{"compound": "BaCu2InS4", "space_group": "I-42m", "method": "PET-OMAD-S (machine-learned potential)", "lowest optical phonon at the zone centre (negative if imaginary) [cm⁻¹]": 52.70}
{"compound": "LaGdCo6B4", "space_group": "P6/mmm", "method": "DFT (r2SCAN)", "remark": "doubtful", "elastic constant C44 [GPa]": 126.8, "highest zone-centre vibration of the computed cell [cm⁻¹]": 601.3, "energy of mixing from GdCo3B2 and LaCo3B2 in the P6/mmm structure [meV/atom]": -1.876, "Poisson's ratio (Hill average)": 0.244, "longitudinal speed of sound in a polycrystal [km/s]": 6.559, "transverse speed of sound in a polycrystal [km/s]": 3.816}
{"compound": "ordered CuGaSe0.5S1.5", "space_group": "C2", "method": "DFT (PBEsol)", "volume [Å³/atom]": 19.0}
{"compound": "CaNiRuGe2", "space_group": "I-4m2", "method": "PBEsol+DMFT", "largest lasting moment of a d shell in the paramagnet [μB]": 0.046, "largest instantaneous moment of a d shell [μB]": 1.437, "mass enhancement of the quasiparticles": 1.131}
{"compound": "Sn3Si4C3", "space_group": "R3m", "system": "+1% biaxial strain in the (0001) plane", "method": "DFT (r2SCAN)", "strain normal to the (0001) plane [%]": -0.447}
{"compound": "MgPb2I6", "space_group": "C2/m", "system": "+1.5% uniaxial strain along [010]", "method": "PET-MAD-S 1.6+D3(BJ) (machine-learned potential)", "remark": "without LO-TO splitting", "top optical phonon [cm-1]": 205}
{"compound": "HfPdGe", "space_group": "P63mc", "method": "MVS", "density of states within about 0.2 eV of the Fermi level [states/eV per atom]": 0.244}
{"compound": "Na2Ni3Se4", "space_group": "Fmmm", "method": "DFT (r2SCAN)", "highest zone-centre vibration of the computed cell [cm⁻¹]": 314.9}
{"compound": "Ti2WC2Si", "space_group": "P63mc", "method": "PET-OMAD-S (machine-learned potential)", "remark": "without LO-TO splitting", "top optical phonon [cm-1]": 665}
{"compound": "Sc2O2S", "space_group": "P-3m1", "method": "TASK", "computed smallest direct gap [eV]": 3.816}
{"compound": "ordered LiBa0.5Ca0.5Sb0.75As0.25", "space_group": "Cm", "method": "hybrid DFT (HSE06)", "computed band gap [eV]": 0.95}
{"compound": "In2AlBN4", "space_group": "I-4", "system": "+2% uniaxial strain along [110], other dimensions held", "method": "DFT (r2SCAN)", "energy relative to the unstrained cell [meV/atom]": 4.682, "uniaxial stress, positive in tension [GPa]": 7.004}
{"compound": "LuSb2O4Cl", "space_group": "P4/mmm", "system": "+0.8% biaxial strain in the (100) plane", "method": "LC-ωPBE", "computed band gap [eV]": 6.40}
{"compound": "CoNi2Ga3", "space_group": "P4/mmm", "system": "at 8 GPa", "method": "SevenNet-0 (machine-learned potential)", "remark": "without LO-TO splitting", "top optical phonon [cm-1]": 244}
{"compound": "RbAu3S2", "space_group": "P-3m1", "method": "DFT (PBEsol)", "lowest optical phonon at the zone centre (negative if imaginary) [cm⁻¹]": 43.92, "mean electronic relative permittivity": 6.602, "long-wavelength refractive index (mean over directions)": 2.569}
{"compound": "MnP-type NiSi", "space_group": "Pnma", "system": "-2% uniaxial strain along [100]", "method": "DFT (r2SCAN)", "volume [Å³/atom]": 11.8, "observed": "unstrained NiSi (Pnma): volume = 12.10 Å³/atom (diffraction)"}